First-principles data

Within revTPSS, monoclinic Bi4Y2O9 in C2/m, #12 (remark: doubtful: it includes the strain energy of another functional's geometry) is found to have a formation energy of -2.0 eV/atom.

hexagonal InPd3AuNi in P-6m2, #187 was studied in PET-OMat-S (machine-learned potential), where its formation energy equals -0.2 eV/atom.

tetragonal Sc2KRbP2O in I4mm, #107 was studied in GGA-PBEsol, where its formation energy equals -1.5 eV/atom.

trigonal TiW2SiC4 in P3m1, #156 was studied in PET-MAD-S 1.6 (machine-learned potential), where its formation energy equals 0.1 eV/atom.

Experiment gives BaSi2 (Pnma) a formation enthalpy of -140 kJ/mol (powder, Knudsen effusion vapour pressures). Within r²SCAN, hexagonal barium silicide in P6/mmm, #191 is found to have a formation energy of -0.4 eV/atom.

hexagonal InRhU in P-62m, #189 was studied in LDA (remark: doubtful: it includes the strain energy of another functional's geometry), where its formation energy equals -0.2 eV/atom.

Within r²SCAN, tetragonal VZn2Se4 in I-4, #82 is found to have a formation energy of -0.7 eV/atom.

Within r²SCAN, tetragonal Y5SiSe4 in I4/m, #87 is found to have a formation energy of -1.9 eV/atom.

Within HSE06, rhombohedral potassium hexafluorobromate(V) in R-3m, #166 is found to have a formation energy of -1.4 eV/atom.

Within PBEsol+D3(BJ), cubic silver tetracyanoborate in P-43m, #215 is found to have a formation energy of 0.4 eV/atom.

BeAl2P2 in P63/mmc was studied in GGA-PBEsol, where its formation energy equals -0.1 eV/atom.

Within LDA, monoclinic AlIn2AsN4 in Pm, #6 (remark: doubtful: it includes the strain energy of another functional's geometry) is found to have a formation energy of -0.4 eV/atom.

Within LAK, cubic niobium(IV) selenide in Pa-3, #205 (remark: doubtful: it includes the strain energy of another functional's geometry) is found to have a formation energy of -0.4 eV/atom.

Within MACE-MPA-0 (machine-learned potential), PbSeS in P2/m is found to have a formation energy of -0.3 eV/atom.

Within WC, rhombohedral Zn3Hg3CdTe7 in R3m, #160 (remark: doubtful: it includes the strain energy of another functional's geometry) is found to have a formation energy of -0.2 eV/atom.

Within N12, TlCu2InCl6 in R-3 (remark: doubtful: it includes the strain energy of another functional's geometry) is found to have a formation energy of -0.8 eV/atom.

monoclinic Pb5Ge3O8 in Cm, #8 was studied in r²SCAN, where its formation energy equals -1.2 eV/atom.

hexagonal ordered ScP0.5Sb0.5 in P6_3/mmc, #194 was studied in GGA-PBEsol, where its formation energy equals -1.3 eV/atom.

Within SCAN, NaIF in I4/mmm (remark: doubtful: it includes the strain energy of another functional's geometry) is found to have a formation energy of -1.8 eV/atom.

rhombohedral Al4InAs4Sb in R3m, #160 was studied in HSE06, where its formation energy equals -0.5 eV/atom.

Within PBEsol+D3, trigonal Al2In4NAs5 in P3m1, #156 (remark: doubtful: it includes the strain energy of another functional's geometry) is found to have a formation energy of -0.2 eV/atom.

Within HSE06, tetragonal MnCrV4 in P4/mmm, #123 (remark: doubtful: it includes the strain energy of another functional's geometry) is found to have a formation energy of 0.2 eV/atom.

orthorhombic La3MgO in Pmmm, #47 was studied in GGA-PBEsol, where its formation energy equals -1.1 eV/atom.

trigonal Hg2MgTe3 in P-3m1, #164 was studied in HSE06 (remark: doubtful: it includes the strain energy of another functional's geometry), where its formation energy equals -0.3 eV/atom.

Within HSE06, tetragonal Ni4MnY2As3 in P-4m2, #115 (remark: doubtful: it includes the strain energy of another functional's geometry) is found to have a formation energy of -0.9 eV/atom.

Within rev-vdW-DF2, monoclinic CdClI in P2/m, #10 is found to have a formation energy of -1.0 eV/atom.

Within PET-OMat-S (machine-learned potential), ZrNbGa4 in P6/mmm is found to have a formation energy of -0.2 eV/atom.

CsRbHg4As2 in Pmm2 was studied in HSE06 (remark: doubtful: it includes the strain energy of another functional's geometry), where its formation energy equals -0.1 eV/atom.

Within r²SCAN, orthorhombic Sn2Pb5Te7 in Immm, #71 is found to have a formation energy of -0.4 eV/atom.

cubic PbSc3B in Pm-3m, #221 was studied in GGA-PBEsol, where its formation energy equals -0.6 eV/atom.

Within GGA-PBEsol, orthorhombic Zn6SSe2Te3 in Amm2, #38 is found to have a formation energy of -0.5 eV/atom.

monoclinic VTiB2 in P2_1/c, #14 was studied in PET-OMat-S (machine-learned potential), where its formation energy equals -0.8 eV/atom.